Simulation summary

DFT (r2SCAN) gives Fe3Ga5O12 [Pm] a magnetic moment per atom of 0.00 μ_B/atom.

When Ca2SiO4 (phase not stated) is measured, the Young's modulus is 140 GPa. DFT (r2SCAN) gives monoclinic Ca2SiO4 [Cm, #8] a modulus of elasticity in shear of 42 GPa and a Young modulus of 111 GPa.

r2SCAN+U gives triclinic Li2V3O5 [P-1, #2] a formation enthalpy of -2.43 eV per atom.

r2SCAN+rVV10 predicts that orthorhombic Y2Rh3AuHg2 [Cmmm, #65] has a modulus of elasticity in shear of 55 GPa and a Young modulus of 147 GPa.

DFT (r2SCAN) predicts that orthorhombic PdSnGe [Cmce, #64] has a density ρ of 8.42 g/cc and a DOS at the Fermi level of 0.36 per eV per atom.

Experimentally, KFeO2 (Pbca) has a volume of 15.55 Å³/atom (diffraction). DFT (r2SCAN) predicts that KFeO2 [Pbca] has a mean atomic volume of 15.4 Å³ per atom.

r2SCAN+rVV10 gives NaSrSb [P-62m] a mean atomic volume of 31.4 Å³ per atom.

DFT (r2SCAN) predicts that monoclinic Ag5(HF2)2F8 [C2/m, #12] has a density ρ of 5.23 g/cc, a decomposition energy ΔEd (compound minus competing phases) of 15 meV atom⁻¹ and a cohesive energy Ec of 2.94 eV per atom.

r2SCAN+rVV10 gives triclinic Cu2SnTaTe5 [P-1, #2] a formation enthalpy of -0.22 eV per atom.

PBEsol+DMFT at 600 K with a fixed double counting, paramagnetic predicts that rhombohedral LuScVFe3 [R3m, #160] (double counting: fixed, bands: pbesol, kelvin: 600) has an energy gap from paramagnetic DMFT of 0.0 eV, a correlation-induced mass enhancement calculated with DMFT of 2.11, a γ per formula unit (DMFT) of 64.1 mJ/(mol K²), a largest persistent on-site moment along one axis in the paramagnetic DMFT solution of 0.94 μ_B and a largest DMFT instantaneous local moment m_inst along the spin quantisation axis of 2.03 μ_B.

DFT (r2SCAN) predicts that orthorhombic YPO4 [Cmcm, #63] has a magnetic moment per atom of 0.00 μ_B/atom.

DFT (r2SCAN) gives orthorhombic Y2Ge [I212121, #24] a largest atom-resolved magnetic moment of 0.33 μ_B, a magnetization of 0.01 T, a magnitude of the spin polarization at the Fermi level of 1 % and a FM stabilisation energy against the most favourable competing order of -27 meV per magnetic atom.